Crystal; Space group; Case; experimental value; Functional; Result
AgCd2AlSe4; Amm2; -; -; r2SCAN; "crystal density 5.172 g/cc; average nearest-neighbor distance 2.484 angstrom"
ordered Si0.5Ge0.5; P-6m2; -1.5% biaxial strain in the (10-10) plane; -; r2SCAN; average electron effective mass 0.32 m0
MoCoIrGe; F-43m; -; -; PBEsol; "density of states within about 0.2 eV of the Fermi energy 0.716 states/eV per atom; average band velocity magnitude at E_F 2.357 10⁵ m/s; polycrystalline shear modulus in the Voigt-Reuss-Hill approximation 66.52 GPa; Young's modulus (Voigt–Reuss–Hill average) 184.5 GPa; elastic constant C11 315.1 GPa; elastic constant C12 250.4 GPa"
V9Cu; Cmmm; -; -; GAM; density of states within about 0.2 eV of the Fermi energy 1.629 states/eV per atom
BeCAs2; I-42d; -; -; PET-OMat-S (machine-learned potential); "polycrystalline shear modulus in the Voigt-Reuss-Hill approximation 35.01 GPa; Young's modulus (Voigt–Reuss–Hill average) 93.05 GPa; elastic constant C11 152.1 GPa; elastic constant C12 62.37 GPa; elastic constant C13 42.87 GPa; elastic constant C33 219.2 GPa"
2H-niobium(IV) selenide; -; -; volume 21.44 Å³/atom (diffraction); rVV10; mean atomic volume 23.0 A^3/atom
C4H20Cl6Ir2O6; P-1; -0.8% biaxial strain in the (001) plane; -; r2SCAN+D3(BJ); "d_max from H to its first coordination shell 1.090 angstrom; ε_⊥ (normal to the (001) plane) 0.730 %"
NbSnS2Se2; C2/m; -; -; r2SCAN+rVV10; density of states within about 0.2 eV of the Fermi energy 0.415 states/eV per atom